Crystal, Symmetry, System, experimental value, Functional, Calculated band gap E_g [eV]
VNbO₄, "Cmmm, No. 65", with the lattice vectors of TaNbO₄, -, hybrid DFT (HSE06), 0.00
As2S3, C2/m, on the lattice of P2S3, unstrained As2S3 (amorphous): optical gap = 2.5 eV (absorption energy), PBEsol+D3, 0.32
Fe₃CoB₄, "Imm2, No. 44", uniaxial strain ε = -0.5% along [100], -, revPBE, 0.00
CuSbOS, "R3m, No. 160", at p = 4 GPa, -, DFT (r2SCAN), 0.85
LaYTa₂O₈, "P2, No. 3", applied [010]–[100] shear of +3%, -, vdW-DF-cx, 3.87
LiNO3, R-3c, -, -, HSE06@PBE, 5.14
PtTe₂, -, freestanding sheet, -, hybrid DFT (HSE06), 1.14
SbAlNP, "R3m, No. 160", -, -, DFT (PBEsol), 0.00
FeNiSi₂, "P2₁, No. 4", -, -, DFT-LDA, 0.00
YTe3, Cmcm, +1.5% shear strain between [010] and [001], -, PBE+D3(BJ), 0.00
ZrMo₃N₄, "Cmmm, No. 65", with the lattice vectors of ZrTi₃N₄, -, DFT (PBE), 0.00
RbCl, "P6₃/mmc, No. 194", -, "RbCl (NaCl type, Fm-3m): band gap = 8.2 eV", HSE06@PBE, 5.88
Cr2F5, C2/c, -, -, hybrid DFT (HSE06), 2.45
L21 MnCo₂Sb, -, -, -, LAK, 0.00
1T-HfS₂, "P3̄m1, No. 164", -3% (0001) biaxial strain, unstrained HfS2 (P-3m1): band gap = 1.96 eV (indirect), GW (G₀W₀@LDA), 1.45
ordered W₀.₅Mo₀.₅O₃, "P4/nmm, No. 129", "P4/nmm ordered phase, 100% dissimilar pairs", -, hybrid DFT (HSE06), 1.24
InAlO₃, "Imma, No. 74", -, -, PW91, 1.70
wurtzite MgO, P63mc, +2% biaxial strain in the (11-20) plane, "unstrained MgO (rocksalt, Fm-3m): band gap = 7.67 eV (direct)", DFT (r2SCAN), 4.17
GeSi₅, "Imm2, No. 44", -, -, DFT (PBEsol), 0.45
In₂S₃, "R3̄m, No. 166", -, In2S3 (I41/amd): band gap = 1.96 eV, DFT-LDA, 0.30
Ba₂CuO₂Cl, "R3̄m, No. 166", +2% (0001) biaxial strain, -, HSEsol, 3.76
ordered Ba₀.₅Sr₀.₅HfO₃, "Fm3̄m, No. 225", -, -, rSCAN, 4.23
lanarkite-type Pb₂MoO₅, -, -, "band gap = 4.25 eV (single crystal, optical absorption edge)", HSE06@PBE, 3.95
InAl2BN4, Cm, at 6 GPa, -, DFT (r2SCAN), 2.48